Calculated properties

DD-PBE0 predicts that AuK₅I₄ (C2/m) has a calculated direct band gap of 5.168 eV.

HSE06 hybrid DFT gives TaMg₂N₃ (C2/c) a calculated direct band gap of 3.437 eV and a hole effective mass mh* harmonically averaged over directions of 0.590 m_0.

r²SCANh predicts that InCsBr₃ (Imm2) (-1.5% (001) biaxial strain) has a calculated direct band gap of 3.676 eV.

EV93 predicts that chalcopyrite MgSiAs₂ (shear strain of +1.8% between the [001] and [100] directions) has a calculated direct band gap of 1.599 eV. In experiments on unstrained MgSiAs2 (I-42d), the band gap is 1.83 eV.